Simulation summary

orthorhombic thallium monoiodide; HSE06@PBE; calculated band gap: 2.5 eV [measured: band gap 2.79 eV]
PdAg₂ (space group Immm, No. 71); DFT (PBE); lattice constant a: 2.904 Å; lattice constant b: 4.033 Å; lattice constant c: 8.640 Å; density: 10.57 g/cm³; mean distance to the nearest neighbour: 2.856 Å; shortest distance from Ag to its first shell of neighbours: 2.852 Å
TaNb3N4 (space group Pmm2); DFT (r2SCAN); mean electron mass: 0.49 electron masses
cubic perovskite rubidium magnesium trifluoride; DFT (PBE); static permittivity: 7
ordered Ta₀.₅Nb₀.₅P (space group R3̄m, No. 166); MACE-MPA-0 (machine-learned potential); shear modulus (Hill average): 84.53 GPa; Young's modulus (Hill average): 217.9 GPa; elastic constant C11: 266.7 GPa; elastic constant C12: 87.26 GPa; elastic constant C13: 147.6 GPa; elastic constant C33: 261.4 GPa
ordered PbS₀.₄Se₀.₆ (space group R3̄m, No. 166); hybrid DFT (HSE06); calculated band gap: 0.9 eV
ordered RbCl₀.₈I₀.₂ (space group P4/mmm, No. 123), at 1.5 gigapascals; MACE-MPA-0 (machine-learned potential); volume: 35 Å³ per atom
InGaO₃ (space group R3̄, No. 148); HSE06@PBE; calculated band gap: 3.3 eV [measured: InGaO3 (β-Ga2O3 type, C2/m): band gap 3.3 eV (approximate)]
ε-dititanium nitride; DFT (PBEsol); volume: 12 Å³ per atom [measured: volume 12.37 Å³/atom (diffraction)]
ordered Ta₀.₅Nb₀.₅C (space group P6̄m2, No. 187); SCAN; density of states within about 0.2 eV of the Fermi level: 0.410 states/eV per atom; mean Fermi velocity: 6.503 10⁵ m/s
PbTi₂SnO₆ (space group P4/mmm, No. 123); DFT (PBE); hole mass (harmonic mean over directions): 0.407 m_e
Al6P5N (space group P31m), +1.2% biaxial strain in the (0001) plane; DFT (PBE); energy relative to the unstrained cell: 3.446 meV/atom; mean in-plane stress, positive in tension: 2.369 GPa
Pd₃Li (space group Pm3̄m, No. 221); PET-OMAD-S (machine-learned potential) (remark: without LO-TO splitting); top optical phonon: 366 cm⁻¹
hexagonal gallium mononitride, uniaxial strain ε = +2% along [11̄00]; Stillinger-Weber (force field); volume: 12 Å³ per atom [measured: unstrained GaN (P63mc): volume 11.52 Å³/atom (diffraction)]
SnCdO₂ (space group P4mm, No. 99); DFT-LDA; energy of formation: -1.2 eV per atom
Fe₂HgZn₄ (space group P2/m, No. 10); DFT (PBE); energy of formation: 0.1 eV per atom
Ga3N2P (space group P3m1), +2.4% biaxial strain in the (0001) plane, other dimensions held; DFT (r2SCAN); density of states within about 0.4 eV of the Fermi level: 0.038 states/eV per atom; energy relative to the unstrained cell: 15.33 meV/atom; mean in-plane stress, positive in tension: 6.961 GPa
GeHfO4 (space group Cmmm); MACE-MPA-0+D3(BJ) (machine-learned potential); shear modulus (Hill average): 105.4 GPa; Young's modulus (Hill average): 269.4 GPa; Poisson's ratio (Hill average): 0.278; longitudinal speed of sound in a polycrystal: 6.583 km/s; transverse speed of sound in a polycrystal: 3.649 km/s; elastic Debye temperature: 543.8 K
Pd8In3Bi (space group P-6m2); DFT (PBE); energy of formation: -0.4 eV per atom
WTiS₂Se₂ (space group P3m1, No. 156); rev-vdW-DF2; energy of formation: -0.9 eV per atom
Ba₃SnTi₂O₉ (space group P4/mmm, No. 123), constrained to the Pb₃SnTi₂O₉ lattice; DFT (PBE); calculated smallest direct gap: 2.034 eV
lanthanum gadolinium oxide (space group P3m1, No. 156); hybrid DFT (HSE06); largest spin moment on one atom: 6.850 μB
NaLiFe2P2 (space group P4mm); DFT (PBEsol); volume: 15 Å³ per atom
ScIn₂AlO₆ (space group R3, No. 146), uniaxial strain ε = +3% along [11̄00]; DFT (PBEsol); volume: 11 Å³ per atom